compound; space group; case; theory; remark; result; experimental value
barium copper selenide (BaCu₂Se₂); P-3m1; -; DFT (PBEsol); -; volume 21.8 Å^3/atom; BaCu2Se2 (Pnma): volume = 21.78 Å³/atom (diffraction)
HfZrRuRh; F-43m; -; r2SCAN+rVV10+SOC; doubtful: it includes the strain energy of another functional's geometry; formation energy per atom -0.80 eV per atom; -
manganese zinc carbide (Mn₂ZnC); R-3m; (11-20) slab, 7.0 Å slab; r2SCAN meta-GGA; doubtful; γ_surf 2.03 J/m2; -
RbSrCl₂Br; P4/mbm; -; r2SCAN meta-GGA; -; electron band mass 0.41 m₀; -
NbRh2Al; P4/mmm; neutral Al vacancy, 32-atom cell, from the pure elements; r2SCAN+SOC; -; defect formation enthalpy ΔH_f 3.85 eV; -
In₈PCAs₆; Amm2; well-separated dopants; GFN1-xTB (tight binding); -; pair binding energy (negative = bound) 0.131 eV; -
Ga4Al4P5As3; Pmm2; -; r2SCAN meta-GGA; -; "lattice parameter a 3.920 Å; b lattice parameter 7.840 Å; c-axis lattice parameter 11.06 Å"; -
cesium potassium carbide (CsKC₂); Pnma; (010) slab, 14.6 Å slab; DFT-LDA; doubtful: it includes the strain energy of another functional's geometry; γ_surf 0.35 J/m2; -
Nb₄GeC₂Sb; P-6m2; gallium atom occupying a germanium lattice site (Ga_Ge), substitution level 1/4; DFT (PBEsol); -; electronic DOS in a window of about ±0.4 eV centered on the Fermi energy 0.470 states/eV per atom; -
zinc antimonide (ZnSb₂); P4₃2₁2; (100) slab, 8.9 Å slab; r2SCAN+D3(BJ); -; ionisation energy 5.07 eV; -
Cs₄Pb₃GeSb₄; Cm; -; DFT (PBEsol); doubtful: the gap is so narrow that the bands may be inverted; hole conductivity effective mass (directional harmonic mean) 0.259 m₀; -
intermetallic LaNiAl; P2₁/c; -; MS-B86bl; -; electronic DOS in a window of about ±0.4 eV centered on the Fermi energy 0.569 states/eV per atom; -
Ga6PAs3Sb2; C2; In substituting for Ga (next to 2 As, 1 P and 1 Sb), 1 in 24; r2SCAN+SOC; doubtful: it includes the strain energy of another functional's geometry; substitution energy E_sub 0.19 eV; -
intermetallic La₃Pd; Cmcm; -; r2SCAN meta-GGA; -; formation energy per atom -0.42 eV per atom; -
SrCoGe₂O₆(001) surface; C2/c; 5.3 Å slab; HSE12; -; EA 2.74 eV; -
cesium bifluoride; C2/m; -; r2SCAN meta-GGA; -; electron band mass 0.58 m₀; -